DFT results

crystal, space group, case, functional, remark, result, experiment
Ga₂NP, "P3m1, #156", "P-site S, sublattice concentration 1/9", PET-MAD-S 1.6 (machine-learned potential), -, ΔE_sub -1.00 eV, -
O₂PbSn, "Imma, #74", "2D slab, 1 layer thick", PBE0@PBE, -, calculated minimum direct band gap 4.233 eV, -
ordered Cs₀.₅Rb₁.₅PdBiAs, "Amm2, #38", -, PBE, -, calculated density 5.309 g/cm3; mean NN distance 2.988 Å; a-axis lattice constant 6.587 Å; lattice constant b 7.309 Å; cell length c 15.20 Å; average nearest-neighbor distance around Cs (CN = 2) 3.873 Å, -
WMoS2Se2, Cm, "sheet, 1 layer", PBE+D3(BJ), -, harmonic mean of the directional hole effective masses 0.568 m_e, -
ordered Ta₀.₅Nb₀.₅N (010) surface, "Pmm2, #25", 13.2 Å thin film, PBEsol, -, specific surface energy 3.35 J/m2, -
AlB₅N₆, "Cm, #8", "N-site Se (site 2 of 6), sublattice concentration 1/18", r²SCAN+rVV10, -, calculated maximum bandgap in the neighbourhood of the Fermi energy 1.356 eV; calculated HOMO-LUMO gap 1.356 eV, -
Cl₂ILi₃ (100) surface, "I4/mmm, #139", 3.9 Å thin film, PET-OMAD-S (machine-learned potential), -, specific surface energy 0.14 J/m2, -
BCFe (101̄0) surface, "P6₃mc, #186", 7.1 Å thin film, MACE-MPA-0 (machine-learned potential), -, specific surface energy 1.68 J/m2, -
epsilon-InSe, P-6m2, "sheet, 3 layers", PBE+D3(BJ), -, VBM depth below vacuum 5.48 eV, -
YScInN3, -, "(110) film, about 10 Å thick", LDA, -, VBM depth below vacuum 4.08 eV, -
HfO₄W, "Pc, #7", -, r²SCAN, -, average nearest-neighbor distance around Hf (CN = 7) 2.127 Å, -
CNNaO (112̄0) surface, "R3m, #160", 8.6 Å thin film, SevenNet-0 (machine-learned potential), -, specific surface energy 0.20 J/m2, -
ordered Sc₀.₈In₀.₂N (010) surface, "Immm, #71", 9.1 Å thin film, PBEsol, doubtful: it includes the strain energy of another functional's geometry, specific surface energy 1.25 J/m2, -
CoMnTi₂, "P4/mmm, #123", -, PBE, -, lowest zone-centre optic mode frequency (negative when imaginary) 144.6 cm-1, -
Fe₃Pd, "Fm3̄m, #225", -, PBEsol, -, volume per atom 12.4 Å3/atom, Fe3Pd (Pm-3m): volume 13.91 Å³/atom (diffraction)
NaCl-type MgSe, -, -, PBEsol, -, volume per atom 20.2 Å3/atom, -
AlO₄ScZn, "R3m, #160", -, MACE-MPA-0 (machine-learned potential), -, volume per atom 11.6 Å3/atom, -
InGa2Al2As5, R3m, -, PBEsol, -, elastic constant C13 36.25 GPa; elastic constant C33 134.6 GPa; elastic constant C44 32.61 GPa; Hill-averaged Poisson ratio 0.269; calculated Vickers hardness (empirical relation) 5.593 GPa, -
LaNiBP, P4/nmm, "(100) surface, 12.1 Å film", r²SCAN, -, specific surface energy 1.13 J/m2, -
Na4ZnCdS4, I222, "(001) surface, 16.3 Å film", r²SCAN, -, VBM depth below vacuum 5.07 eV, -
ordered Hf₀.₅Zr₀.₅N (110) surface, "P4/mmm, #123", 6.8 Å thin film, PBE, -, mean NN distance 2.219 Å; separation of the film's two opposite outermost atomic planes 4.803 Å; minimum distance between any two atoms 2.139 Å, -
ordered W₀.₂₅Mo₀.₇₅Te₂, "P6̄m2, #187", "neutral vacant Te site (site 2 of 4), 36-atom simulation cell", rVV10, -, total spin magnetic moment of the cell 2 μ_B; highest spin magnetic moment among all atomic sites 0.460 μ_B, -
GeMoSi (100) surface, "Pmn2₁, #31", 6.8 Å thin film, r²SCAN, -, work function Φ 4.65 eV, -
Br₄Cl₂F₆Ti₃, "C2/m, #12", -, PW91, doubtful: it includes the strain energy of another functional's geometry, excess enthalpy over a mechanical mixture of Cmmm TiF₂Cl₂ and Cmmm TiF₂Br₂ -0.016 meV/atom, -